Calculated properties

| Formula | Symmetry | System | Method | Remark | Result | lab value |
|---|---|---|---|---|---|---|
| ordered Zr0.5Ti0.5O2 | Pc | - | PET-OMat-S (machine-learned potential) | - | volume per atom 11.2 Å^3/atom | - |
| ordered MgTe0.75Se0.25 | P-43m | - | PBEsol | - | theoretical density 3.690 g/cc; mean nearest-neighbor separation 2.673 Å; lattice parameter a 6.313 Å; mean bond length between the Mg site and its 4 nearest neighbours 2.735 Å | - |
| Hf2ZrNbN4 | Pmm2 | - | PBE | - | electronic density of states near the Fermi level (within about 0.2 eV) 0.328 states/eV per atom | - |
| Ti2VS4Se2 | P3m1 | - | r²SCAN | - | net spin moment 0.11 μB/atom | - |
| VPtTe4 | P2/m | - | LDA | - | calculated bandgap 0.00 eV | - |
| ordered AlSe0.75S0.25 | P3m1 | biaxial ε_∥ = -3%, (0001) plane | LDA | - | m_h* (harmonic average over directions) 0.443 m0 | - |
| Mg5HgSTe2Se3 | Cm | biaxial ε_∥ = -1.2%, (100) plane | PET-MAD-S 1.6 (machine-learned potential) | - | volume per atom 28.2 Å^3/atom | - |
| ordered ZrIn1.5Al1.5 | P-4m2 | ε_[001] = +1.5%, uniaxial | PBE | - | lattice parameter a 4.279 Å; unit-cell parameter c 8.765 Å; theoretical density 6.290 g/cc; mean nearest-neighbor separation 3.017 Å; shortest Zr–X distance (X in the first shell) 3.010 Å; maximum first-shell Zr–neighbour separation r_max 3.116 Å | - |
| LaTiO2S | P4/mmm | - | PET-OMAD-S (machine-learned potential) | - | volume per atom 15.0 Å^3/atom | - |
| WSSe | P-3m1 | ε_[1-100] = +1.2%, uniaxial | PET-MAD-S 1.6+D3(BJ) (machine-learned potential) | - | volume per atom 19.5 Å^3/atom | - |
| zirconium monosilicide | Cmcm | - | PBEsol | - | heat of formation -0.53 eV atom⁻¹ | ZrSi (phase not stated): formation enthalpy = -155 kJ/mol (298 K) |
| wurtzite gallium phosphide | - | - | PW91 | - | m_h* (harmonic average over directions) 0.261 m0 | GaP (F-43m): hole mass = 0.67 m_e (300 K) |
| Ta2NiTe5 | - | sheet | r²SCAN | - | heat of formation -0.39 eV atom⁻¹ | - |
| cubic perovskite KMgF3 | Pm-3m | +0.5% biaxial strain in the (110) plane | PBE | without LO-TO splitting | highest-frequency Γ mode without LO–TO splitting 427 cm-1 | unstrained KMgF3 (Pm-3m): highest zone-centre phonon = 456.7 cm⁻¹ (single crystal, infrared reflectivity at room temperature) |
| sodium bismuthate | R-3c | - | LAK | doubtful: it includes the strain energy of another functional's geometry | heat of formation -1.27 eV atom⁻¹ | - |
| alpha-Bi2SeO5 | Aem2 | - | r2SCAN+D3(BJ) | - | m_h* (harmonic average over directions) 1.859 m0 | - |